Simulation summary

formula; symmetry; system; functional; remark; result; observed
PbAg2Se2; P-3m1; -; r2SCAN; -; formation enthalpy -0.33 eV/atom; -
ZrAgAl2; P4/mmm; -; MS-PBEl; -; formation enthalpy -0.43 eV/atom; -
La2AuZn3; Pmm2; -; HSE03; -; volume per atom 23.6 Å³/atom; -
Eu2PdCuP2; P-6m2; on the lattice of Ca2PdCuP2; PBEsol; -; "density of electronic states g(E) within roughly 0.2 eV on either side of the Fermi level 2.006 states/eV per atom; DOS spin polarization near E_F 94.61 %; maximum spin magnetic moment on a single atom 6.679 μ_B"; -
Lu2AlGaN4; C2/m; -; r2SCAN; -; formation enthalpy -1.29 eV/atom; -
CsLi2Sb; R-3m; -; r2SCAN; -; m_e* 0.27 m_0; -
Y2Ni2GeSi; P-6m2; on the lattice of La2Ni2GeSi; PBEsol; -; "nearest-neighbor distance averaged over all atoms 2.605 Å; average nearest-neighbor distance at the 12-coordinate Y site 3.165 Å"; -
Ga3PSb2; Imm2; -; PBEsol; without LO-TO splitting; ω_max(Γ) 347 1/cm; -
SrMgInZn; R3m; -; AM05; -; "density of electronic states g(E) within roughly 0.2 eV on either side of the Fermi level 0.562 states/eV per atom; Fermi-surface average of v_F 5.117 10⁵ m/s"; -
GaAlNSb; Cc; -; vdW-DF; -; volume per atom 19.6 Å³/atom; -
BaPtZn2; R-3m; -; r2SCAN; -; formation enthalpy -0.59 eV/atom; -
Al4HfZrN4; P2/m; -; rVV10; doubtful: the k-mesh, or the interpolation on it, may be too coarse; ω_max(Γ) of the simulation cell 599.1 1/cm; -
Ti2Ni; I4/mmm; +1.2% biaxial strain in the (001) plane; LDA; -; volume per atom 13.8 Å³/atom; unstrained Ti2Ni (Fd-3m): volume 14.94 Å³/atom (diffraction)
Fr2CuAgO4; Amm2; -; r2SCAN; -; ε_s 7.3; -
Mg4Pd3In; P4/mmm; -; PBEsol; -; volume per atom 16.9 Å³/atom; -
SrCaRhGa; R3m; -; r2SCAN; -; "bulk resistivity × MFP, basal plane 15.20 10⁻¹⁶ Ω m²; bulk resistivity × MFP, c direction 19.24 10⁻¹⁶ Ω m²"; -
Al4NPSb2; Pm; on the lattice of Al4NPAs2; LDA; -; density of electronic states g(E) within roughly 0.2 eV on either side of the Fermi level 0.123 states/eV per atom; -
Fr2Mn2BrCl5; Amm2; +1.6% uniaxial strain along [100]; HSE06; "not the ground state; without LO-TO splitting"; ω_max(Γ) 261 1/cm; -
Ba2Au2In; Immm; -; PBEsol; -; "lowest optical phonon frequency at Γ (imaginary shown as negative) 50.38 1/cm; λ_e-ph 0.555; electron mean free path λ (300 K) 4.365 nm"; -
Sr2LaSbO6; C2/m; -; r2SCAN; -; formation enthalpy -2.84 eV/atom; -
LaEuPd6Au4; Immm; -; HSE06; -; formation enthalpy -0.64 eV/atom; -
CsNdO2; R-3m; at 4 GPa; r2SCAN; -; lowest optical phonon frequency at Γ (imaginary shown as negative) 52.89 1/cm; -
MnPd2In; Fm-3m; at 10 GPa; LDA; -; net spin moment 0.98 Bohr magnetons per atom; -
Tl3InP2Bi2; C2; -; r2SCAN-L; -; calculated bandgap energy 0.00 eV; -
CO2; P42/mnm; at 4 GPa; PBEsol+D3(BJ); without LO-TO splitting; ω_max(Γ) 2348 1/cm; CO2 (alpha-CO2 (cubic), Pa-3): highest zone-centre phonon 2344 cm⁻¹ (film, 65 K, infrared transmission spectroscopy)
MgPd3Au2; P-3m1; on the lattice of MgPd3Cu2; r2SCAN; -; calculated bandgap energy 0.00 eV; -
YScIn2N4; C2/m; -; r2SCAN; -; calculated bandgap energy 2.35 eV; -
NaBiHf2O6; Imm2; -2% uniaxial strain along [001]; PBEsol; -; "energy difference ΔE with respect to the unstrained lattice 3.009 meV/atom; tension-positive uniaxial stress -3.678 GPa"; -
Ta2NiAl3; R-3m; -; r2SCAN+rVV10; -; density of electronic states g(E) within roughly 0.2 eV on either side of the Fermi level 0.471 states/eV per atom; -
SrCa2O3; Immm; -; SevenNet-0 (machine-learned potential); -; formation enthalpy -2.73 eV/atom; -
Ca2BiSb2; Immm; -; PBEsol; -; "density of electronic states g(E) within roughly 0.2 eV on either side of the Fermi level 0.409 states/eV per atom; arithmetic mean of the Voigt and Reuss shear moduli 19.73 GPa; E_VRH 51.71 GPa; VRH Poisson's ratio 0.311; polycrystalline longitudinal elastic wave velocity v_l 3.456 km/s; v_t (polycrystal) 1.811 km/s"; -
SnPb3S8; R-3; -; PET-OMat-S (machine-learned potential); -; incompressibility 39 GPa; -